Calculated properties

Q: What does r2SCAN+U+rVV10 give for the cobalt manganese bromide CoMnBr<sub>4</sub> [C2/m]?
A: The volume is 26 Å³ per atom.

Q: What does r2SCAN+U+rVV10 give for the indium tin vanadium bromide InSnVBr<sub>6</sub> [P312]?
A: The volume is 32 Å³ per atom.

Q: What does r²SCAN give for the strontium gold fluoride SrAu<sub>2</sub>F<sub>8</sub> [Pnnm]?
A: The volume is 17 Å³ per atom.

Q: What does r²SCAN give for the potassium lithium uranium sulfide KLiU<sub>2</sub>S<sub>5</sub> [I4/mcm]?
A: The volume is 23 Å³ per atom.

Q: What does r²SCAN give for the lanthanum platinum aluminum germanide LaPtAlGe [Cmcm]?
A: The volume is 21 Å³ per atom.

Q: What does r²SCAN give for the La-Zr-Ni compound LaZrNi<sub>2</sub> [P4/mmm]?
A: The volume is 19 Å³ per atom.

Task: estimate the r²SCAN result for the sodium protactinium fluoride Na<sub>3</sub>PaF<sub>7</sub> [Cm].
Answer: volume 15 Å³ per atom

Q: What does r2SCAN+rVV10 give for SiCl<sub>4</sub> [P2<sub>1</sub>/c]?
A: The volume is 27 Å³ per atom.

Task: estimate the r²SCAN result for PdHfF6 [P-31c].
Answer: volume 14 Å³ per atom

Task: estimate the r2SCAN+U result for MnV(PO<sub>4</sub>)<sub>2</sub> [P1].
Answer: volume 12 Å³ per atom

Task: estimate the r²SCAN result for the V-Pt-In compound VPt<sub>9</sub>In<sub>2</sub> [P4/mmm].
Answer: volume 16 Å³ per atom

Task: estimate the r²SCAN result for the Ni-Pd compound NiPd<sub>3</sub> [Pmm2].
Answer: volume 14 Å³ per atom

Q: What does r²SCAN give for the Zr-Nb-Rh compound Zr<sub>6</sub>NbRh<sub>2</sub> [C2/m]?
A: The volume is 20 Å³ per atom.

Task: estimate the r²SCAN result for the iridium silver boride Ir<sub>4</sub>AgB<sub>3</sub> [Pmmm].
Answer: volume 12 Å³ per atom

Q: What does r²SCAN give for the Sc-Ir-Ag compound Sc<sub>3</sub>Ir<sub>2</sub>Ag [P4/mmm]?
A: The volume is 18 Å³ per atom.

Task: estimate the r²SCAN result for the Mg-Cu compound MgCu<sub>5</sub> [R32].
Answer: volume 12 Å³ per atom

Q: What does r²SCAN give for the sodium yttrium manganese sulfide Na<sub>4</sub>Y<sub>3</sub>MnS<sub>8</sub> [R-3m]?
A: The volume is 22 Å³ per atom.

As measured, LiAg3Ru2O6 (C2/m) has a volume of 12.36 Å³/atom (298 K, diffraction).
Task: estimate the r²SCAN result for LiAg3Ru2O6 [C2/m].
Answer: volume 12 Å³ per atom

Task: estimate the r²SCAN result for ThCo2As2 [P4/nmm].
Answer: volume 16 Å³ per atom

Task: estimate the r2SCAN+U+rVV10 result for the rubidium plutonium titanium bromide RbPuTiBr<sub>6</sub> [Cc].
Answer: volume 36 Å³ per atom

Task: estimate the r2SCAN+rVV10 result for the calcium tin phosphide CaSnP [P4/nmm].
Answer: volume 25 Å³ per atom

Task: estimate the r2SCAN+rVV10 result for the copper tantalum niobium telluride Cu<sub>6</sub>TaNbTe<sub>8</sub> [P-4m2].
Answer: volume 26 Å³ per atom

Q: What does r2SCAN+rVV10 give for the cesium cerium erbium sulfide Cs<sub>3</sub>CeEr<sub>2</sub>S<sub>6</sub> [C2/m]?
A: The volume is 29 Å³ per atom.

Q: What does r2SCAN+rVV10 give for the sodium mercury antimonide NaHgSb [P6<sub>3</sub>mc]?
A: The volume is 26 Å³ per atom.